{"compound": "rhombohedral GaRu4Nb3", "space_group": "R-3m, no. 166", "system": "palladium incorporated on the ruthenium sublattice (Pd_Ru) (next to 3 Ga, 5 Nb and 6 Ru), doped with 3.57% palladium", "method": "r2SCAN", "density of states within about 0.4 eV of the Fermi energy [states/eV per atom]": 0.517}
{"compound": "orthorhombic AlPtMg", "space_group": "Pnma, no. 62", "system": "neutral magnesium vacancy (V_Mg), 24-atom supercell, referenced to the pure elements", "method": "PET-MAD-S 1.6 (machine-learned potential)", "formation energy [eV]": 2.3}
{"compound": "ZnAs2F12", "space_group": "P-1", "method": "rVV10", "polycrystalline shear modulus in the Voigt-Reuss-Hill approximation [GPa]": 15.49, "Hill-averaged Young's modulus [GPa]": 38.42, "Poisson's ratio from the Hill-averaged bulk and shear moduli": 0.240}
{"compound": "stibioclaudetite (SbAsO3)", "space_group": "P21/c, no. 14", "system": "zinc incorporated on the antimony sublattice (Zn_Sb), sublattice concentration 1/8", "method": "r2SCAN+D3(BJ)", "substitutional energy [eV]": 1.9}
{"compound": "orthorhombic NiMoP", "space_group": "Pnma, no. 62", "method": "vdW-DF-cx", "density of states within about 0.4 eV of the Fermi energy [states/eV per atom]": 0.754}
{"compound": "V6SnGe", "space_group": "Pm-3", "system": "Si substituting for Ge, 1 in 4", "method": "HISS", "density of states within about 0.4 eV of the Fermi energy [states/eV per atom]": 0.758}
{"compound": "orthorhombic tin(IV) oxide (SnO2)", "space_group": "Pnma, no. 62", "system": "neutral tin vacancy (V_Sn) (site 2 of 2), supercell of 48 atoms, under oxygen-rich conditions", "method": "PBEsol", "formation energy [eV]": 6.8}
{"compound": "rhombohedral Al4NiPt2", "space_group": "R-3m, no. 166", "method": "PBEsol", "lowest zone-center optical phonon frequency (negative if imaginary) [1/cm]": 61.08}
{"compound": "Ti4CrN5", "space_group": "R-3m", "system": "O substituting for N (site 3 of 3), 6.67% O", "method": "r2SCAN", "density of states within about 0.4 eV of the Fermi energy [states/eV per atom]": 0.380, "DOS spin polarization near EF [%]": -8.46, "total magnetization of the cell [μB]": 6.733, "max. atomic spin moment ms [μB]": 2.408}
{"compound": "orthorhombic CoTi", "space_group": "Pnma, no. 62", "system": "(010) face, thickness t = 12.2 Å", "method": "r2SCAN", "work function φ [eV]": 4.5}
{"compound": "CrRh2", "system": "(10-10) film, about 12 Å thick, with Ru for the outermost Rh", "method": "r2SCAN", "remark": "doubtful", "work function φ [eV]": 4.8}
{"compound": "Y2HfP3", "space_group": "I4/mmm", "method": "PBEsol", "single-crystal elastic constant C33 [GPa]": 280.3, "single-crystal elastic constant C44 [GPa]": 53.03, "Poisson's ratio from the Hill-averaged bulk and shear moduli": 0.226, "vL (polycrystal) [km s⁻¹]": 5.824, "transverse acoustic velocity vT in polycrystalline form [km s⁻¹]": 3.466, "Debye temperature from elastic wave velocities [K]": 419.4}
{"compound": "Nb4Co3Ni5", "space_group": "Amm2", "method": "PET-OMat-S (machine-learned potential)", "bulk modulus [GPa]": 195}
{"compound": "cubic perovskite barium metastannate", "experimental value": "volume 13.87 Å³/atom (diffraction)", "method": "PBEsol", "atomic volume [Å³ per atom]": 14}
{"compound": "La3ZnO", "space_group": "Imma", "method": "HSE06", "density of states within about 0.4 eV of the Fermi energy [states/eV per atom]": 0.523}
{"compound": "orthorhombic SnRb2As2", "space_group": "Ibam, no. 72", "system": "gallium incorporated on the tin sublattice (Ga_Sn), doped with 25% gallium", "method": "LDA", "remark": "doubtful: the cells may be in different spin or electronic states, so their differences needn't come from the stated change", "theoretical largest spacing between adjacent energy levels near the Fermi level [eV]": 0.833, "theoretical E_LUMO − E_HOMO [eV]": 0.000}